First-principles data

formula & space group & case & functional & remark & calculated bandgap energy [eV] & lab value \\
\hline
Ta₂NbB₆ (tantalum niobium boride) & P6/mmm, #191 & - & PBEsol+DMFT & - & 0.0 & - \\
Co2AgAl & P3m1 & -1% uniaxial strain along [1-100] & r2SCAN+rVV10 & - & 0.0 & - \\
orthorhombic perovskite potassium niobium oxide & - & shear strain of +1.12% between the [001] and [100] directions & r2SCAN+D3(BJ)-ATM & - & 2.5 & - \\
Mg₂CdZnS₄ (magnesium cadmium zinc sulfide) & R3m, #160 & - & SG4 & - & 1.0 & - \\
Ag₂GeS₂Te & Imm2, #44 & - & r2SCAN & - & 0.4 & - \\
YScInN3 & P2/m & - & AM05 & - & 1.0 & - \\
LuCoIrGe₂ (lutetium cobalt iridium germanide) & I4̄m2, #119 & - & HSE06 & - & 0.0 & - \\
SrLaYAg & P4mm & on the lattice of CaLaYAg & PBEsol & - & 0.0 & - \\
intermetallic Y₃PtNi₂ & P4/mmm, #123 & - & HSE06 & - & 0.0 & - \\
SnCd3Se2Te2 & R3m & on the lattice of SnGe3Se2Te2 & r2SCAN & - & 0.0 & - \\
alpha-Bi₂SeO₅ & Aem2, #39 & under uniaxial strain of -0.8% in the [001] direction & r2SCAN+D3(BJ) & - & 3.4 & - \\
Ca₂NbO₄ (calcium niobium oxide) & I4/mmm, #139 & - & HSE06 & - & 0.0 & - \\
Pb₄Sn₂S₂Te₃Se & C2, #5 & - & HSE06 & - & 0.6 & - \\
KVBr₄Cl₂ & I4̄m2, #119 & - & r2SCANh & - & 1.3 & - \\
intermetallic LuCu₂ & Fd3̄m, #227 & - & HSE06 & - & 0.0 & LuCu2 (Imma): band gap = 0 eV (a metal, no gap) \\
intermetallic MoPt₂ & Immm, #71 & under uniaxial strain of -1.5% in the [100] direction & r2SCAN & - & 0.0 & - \\
HgAg2SiS4 & I-42m & - & DD-r2SCANH & - & 1.5 & - \\
SnPtO₄ (tin platinum oxide) & P2/m, #10 & - & DD-r2SCANH & - & 1.6 & - \\
intermetallic BaSrZn₂Sn₂ & P3̄m1, #164 & - & HSE12 & - & 0.0 & - \\
AuAgSb₄ (gold silver antimonide) & P2/m, #10 & - & PBEsol & - & 0.0 & - \\
C49 TiSi2 & Cmcm & +1% biaxial strain in the (100) plane & AM05 & - & 0.0 & unstrained TiSi2 (C49, Cmcm): band gap = 0 eV (metallic, no gap) \\
strontium aluminum tantalate (Sr₂AlTaO₆) & I4/m, #87 & lattice parameters set to Sr₂AlBiO₆ values & HSE06 & doubtful & 5.1 & - \\
BaPdO₃ (barium palladium oxide) & R3̄, #148 & lattice parameters set to CaPdO₃ values & DD-r2SCANH & - & 1.8 & - \\
SrAg₂GeS₄ & I222, #23 & lattice parameters set to BaAg₂GeS₄ values & HISS+SOC & doubtful & 2.1 & unstrained SrAg2GeS4 (tetragonal): band gap = 1.73 eV \\